{"formula": "Li₂PdPbO₄", "sg": "I4̄m2", "xc": "SevenNet-0 (machine-learned potential)", "V/N [Å3/atom]": 11.4}
{"formula": "B2 AlCo", "sg": "Pm3̄m", "xc": "EAM (force field)", "V/N [Å3/atom]": 13.1}
{"formula": "BiSbTe₃", "sg": "R3m", "xc": "PET-OMAD-S+D3(BJ) (machine-learned potential)", "V/N [Å3/atom]": 30.6}
{"formula": "ZnIn₂Se₄", "sg": "I4̄", "case": "(001) in-plane biaxial strain of +2.25%", "xc": "GGA-PBEsol", "V/N [Å3/atom]": 27.0, "measured": "unstrained ZnIn2Se4 (I-4): volume = 26.60 Å³/atom (diffraction)"}
{"formula": "Zn2SSe", "sg": "P3m1", "xc": "Stillinger-Weber (force field)", "V/N [Å3/atom]": 21.4}
{"formula": "BaCaW₂O₈", "sg": "I4̄", "xc": "GGA-PBEsol", "V/N [Å3/atom]": 14.7}
{"formula": "TiWAl₂", "sg": "I4/mmm", "xc": "GGA-PBEsol", "V/N [Å3/atom]": 15.3}
{"formula": "SiSn", "sg": "Pm3̄m", "xc": "PET-OMat-S (machine-learned potential)", "V/N [Å3/atom]": 21.5}
{"formula": "alpha-GeSe", "sg": "Pnma", "case": "(100) in-plane biaxial strain of +2%", "xc": "DFT-LDA", "V/N [Å3/atom]": 22.3, "measured": "unstrained GeSe (Pnma): volume = 22.57 Å³/atom (diffraction)"}
{"formula": "BaPd₂P₂", "sg": "P4/mmm", "xc": "CHGNet 0.3.0 (machine-learned potential)", "V/N [Å3/atom]": 21.7}
{"formula": "Ba₂SnTiO₆", "sg": "P4/mmm", "case": "uniaxial [100] strain of +2%", "xc": "rigid-ion Morse (force field)", "V/N [Å3/atom]": 13.5}
{"formula": "MgIn2S4", "sg": "Fd-3m", "xc": "WC", "V/N [Å3/atom]": 22.7, "measured": "volume = 21.80 Å³/atom (diffraction)"}